First-principles data

crystal & space group & method & result & lab value \\
\hline
DyNiIn2 & Cmcm & DFT-r2SCAN & plasma energy 3.7 eV; root mean square Fermi speed 0.52 ×10⁶ m/s; states of both spins at Fermi level 0.40 per eV per atom; electron phonon coupling lambda 0.27; transport electron phonon coupling 0.29; phonon energy below which half of the transport coupling lies 11 meV & - \\
In$_4$Sb$_3$Se & #121 & PBEsol + spin-orbit coupling & plasma energy 2.9 eV; root mean square Fermi speed 0.66 ×10⁶ m/s; coupling weighted logarithmic mean phonon energy 6.1 meV; coupling weighted root mean square phonon energy 9.9 meV; lambda times mean square phonon energy 37 meV²; phonon energy below which half of lambda lies 4.8 meV & - \\
YCu$_8$In$_3$ & #160 & DFT-r2SCAN & plasma energy 3.7 eV; root mean square Fermi speed 0.66 ×10⁶ m/s; coupling weighted logarithmic mean phonon energy 12 meV; coupling weighted root mean square phonon energy 15 meV; lambda times mean square phonon energy 38 meV²; phonon energy below which half of lambda lies 12 meV & - \\
fluorite-type AuIn$_2$ & - & DFT-r2SCAN & plasma energy 7.5 eV; root mean square Fermi speed 1.25 ×10⁶ m/s; states of both spins at Fermi level 0.33 per eV per atom; electron phonon coupling lambda 0.41; transport electron phonon coupling 0.38; phonon energy below which half of the transport coupling lies 9.1 meV & - \\
α-tungsten monoboride & - & PBEsol + spin-orbit coupling & plasma energy 5.6 eV; root mean square Fermi speed 0.64 ×10⁶ m/s; coupling weighted logarithmic mean phonon energy 24 meV; coupling weighted root mean square phonon energy 37 meV; lambda times mean square phonon energy 620 meV²; phonon energy below which half of lambda lies 20 meV & - \\
RhPd4Zn5 & P4/mmm & DFT-r2SCAN & plasma energy 5.8 eV; root mean square Fermi speed 0.84 ×10⁶ m/s; states of both spins at Fermi level 0.25 per eV per atom; electron phonon coupling lambda 0.20; transport electron phonon coupling 0.20; phonon energy below which half of the transport coupling lies 12 meV & - \\
Pd2Si & P-62m & DFT-r2SCAN & plasma energy 4.5 eV; root mean square Fermi speed 0.76 ×10⁶ m/s; coupling weighted logarithmic mean phonon energy 9.2 meV; coupling weighted root mean square phonon energy 17 meV; lambda times mean square phonon energy 110 meV²; phonon energy below which half of lambda lies 8.5 meV & plasma energy 2.8 eV (Drude fit to optical constants) \\
HfNiCuSi$_2$ & #119 & DFT-r2SCAN & plasma energy 4.4 eV; root mean square Fermi speed 0.64 ×10⁶ m/s; states of both spins at Fermi level 0.24 per eV per atom; electron phonon coupling lambda 0.19; transport electron phonon coupling 0.21; phonon energy below which half of the transport coupling lies 18 meV & - \\
Sr3Fe2O7 & I4/mmm & DFT-PBEsol & plasma energy (carriers by spin, each) 2.3 eV; states at Fermi level (carriers by spin, each) 0.14 per eV per atom; electron phonon coupling lambda (carriers by spin, each) 0.32; transport electron phonon coupling (carriers by spin, each) 0.61 & - \\
Nb$_3$Te & #223 & PBEsol + spin-orbit coupling & plasma energy 4.6 eV; root mean square Fermi speed 0.51 ×10⁶ m/s; coupling weighted logarithmic mean phonon energy 19 meV; coupling weighted root mean square phonon energy 21 meV; lambda times mean square phonon energy 250 meV²; phonon energy below which half of lambda lies 20 meV & - \\
B27-titanium monoboride & - & DFT-r2SCAN & plasma energy (a) 3.4 eV; plasma energy (b) 5.9 eV; plasma energy (c) 3.7 eV & - \\
LaRu$_2$Si$_2$ & #139 & DFT-r2SCAN & plasma energy (a) 3.4 eV; plasma energy (c) 5.5 eV & - \\